Computed values

crystal	space group	system	method	remark	result	expt.
ordered NbAs₁.₅P₀.₅ (010)	Cm	10.0 Å film	rev-vdW-DF2	doubtful: it includes the strain energy of another functional's geometry	specific surface energy 1.86 J m⁻²	-
ScNbN2Br2	-	sheet	PBE	doubtful	conduction band minimum below the vacuum level 6.04 eV	-
Si₂GeN₄ (010)	P2₁/m	4.4 Å film	PET-MAD-S 1.6 (machine-learned potential)	-	specific surface energy 2.84 J m⁻²	-
Ga₁₃C₂ (112̄0)	R3̄m	7.6 Å film	PBEsol	-	mean nearest-neighbour distance 2.188 Å; film thickness (nucleus to nucleus) 6.826 Å; shortest nearest-neighbor distance 1.982 Å	-
InP (110)	-	8.3 Å film	HSE06@PBE	-	calculated smallest direct gap 1.964 eV	bulk InP (sphalerite, F-43m): band gap = 1.35 eV (at Γ)
L11 NiCu	R-3m	(10-10) surface, 5.8 Å film	SevenNet-0 (machine-learned potential)	-	specific surface energy 1.64 J m⁻²	-
ordered ZnSe₀.₅Te₀.₅ (100)	Pmn2₁	6.2 Å film	PBEsol	-	E_vac − E_VBM 5.66 eV	-
TaB	Fm-3m	(001) surface, 18.4 Å film	PET-OMat-S (machine-learned potential)	-	specific surface energy 2.06 J m⁻²	-
Ge₂SiC (112̄0)	P3m1	7.0 Å film	r2SCAN	-	calculated smallest direct gap 0.530 eV	-
NiTiO₂Br₂	Pmm2	-	rev-vdW-DF2	-	highest spin moment of any atom 1.422 Bohr magnetons	-
MoSiC₂	P6₃mc	antimony at the silicon position, 1 in 8	PBE	-	substitution energy 2.89 eV	-
W₂MoSi₆ (100)	C2/m	15.6 Å film	PET-OMat-S (machine-learned potential)	-	specific surface energy 2.21 J m⁻²	-
PbSe	-	slab cut parallel to the (110) plane, about 9 Å thick, with Ge for the outermost Pb	PBEsol	-	conduction band minimum below the vacuum level 4.62 eV	-
Pd₂Au	Cmcm	-	PBEsol	-	volume per atom 15.3 A^3/atom	-
monoclinic InNbO₄ (001)	-	10.3 Å film	HSE03	-	E_vac − E_VBM 7.65 eV	-
LuB₂	-	slab cut parallel to the (112̄0) plane, about 10 Å thick, with Sc for the outermost Lu	PBEsol	-	work function 3.75 eV	-
SrCdGeTe₄ (100)	P4̄2m	12.6 Å film	PBEsol+D3	-	E_vac − E_VBM 5.41 eV	-
stishovite (SiO₂)	-	(100) face, 8.5 Å film	MS2	-	E_vac − E_VBM 8.95 eV	SiO2 (amorphous): ionisation energy = 9.4 eV
Pb₃Sn₂S₄Se (112̄0)	R3m	4.2 Å film	PBE	-	specific surface energy 0.13 J m⁻²	-
Ti₃Ta₂Si₃	Ama2	aluminum at the silicon position (site 3 of 3), 1 in 12	r2SCAN	-	unit-cell parameter a 5.165 Å; lattice parameter b 7.531 Å; unit-cell parameter c 12.95 Å; average bond length at the dopant site (11 nearest neighbors) 2.760 Å; relative variation of the volume per atom 0.650 %	-
ordered AlAs₀.₅P₀.₅	P4̄m2	neutral arsenic-on-phosphorus antisite defect, 32-atom cell	HSE06@PBE	-	calculated maximum bandgap in the neighbourhood of the Fermi energy 1.950 eV; calculated occupied-unoccupied gap 1.950 eV	-
ordered GaP₀.₅Sb₀.₅ (112̄0)	P3m1	6.2 Å film	PBEsol	-	calculated bandgap energy 0.40 eV	-
monoclinic Cu₂GeS₃ (010)	Cc	11.3 Å film	r²SCAN+D3(BJ)-ATM	-	specific surface energy 0.62 J m⁻²	-
RhCoNi3	Imm2	-	PBEsol	-	average distance between Ni and its 12 nearest neighbours 2.507 Å	-
SiC₃	R3m	neutral carbon vacancy (next to 3 C and 1 Si), under -0.75% of biaxial strain in the (0001) plane ({111} on the underlying cubic axes), 28-atom cell, Si-rich	WC	doubtful: it includes the strain energy of another functional's geometry	energy of formation 3.03 eV	-
CrB₄	Immm	-	PBEsol	-	unit-cell parameter a 2.830 Å; lattice parameter b 4.713 Å; unit-cell parameter c 5.467 Å; density 4.338 g/cc; mean nearest-neighbour distance 1.796 Å; shortest nearest-neighbor distance 1.724 Å	a = 2.872, b = 4.748, c = 5.486 Å (293 K, diffraction, on the paper's own axes); CrB4 (Pnnm): density = 4.25 g/cm³ (theoretical density)
ordered W₀.₂₅Mo₀.₇₅Te₂	Pmm2	neutral molybdenum vacancy (site 3 of 3), 24-atom cell	rev-vdW-DF2	-	calculated occupied-unoccupied gap 0.000 eV	-
CoPt₂Si₆	Immm	-	PBEsol	-	ΔEf -0.54 eV per atom	-
PtPdGeSi	P21/m	(010) surface, 5.4 Å film	RPBE	-	density of electronic states g(E) within roughly 0.2 eV on either side of the Fermi level 0.476 states/eV per atom	-
CuPt-ordered GaP₀.₅As₀.₅ (112̄0)	-	5.9 Å film	PBEsol+D3	-	specific surface energy 0.98 J m⁻²	-
SnSi4	Cm	neutral Si vacancy (site 7 of 8), 30-atom cell	PBEsol	-	mean outward displacement of first-shell atoms from the defect site -0.475 Å; maximum host-atom displacement Δr_max 2.032 Å	-
K₂PtF₆	P3̄	neutral potassium vacancy, 27-atom cell	WC	-	net magnetic moment of the simulation cell (spin only) 1 Bohr magnetons; highest spin moment of any atom 0.164 Bohr magnetons	-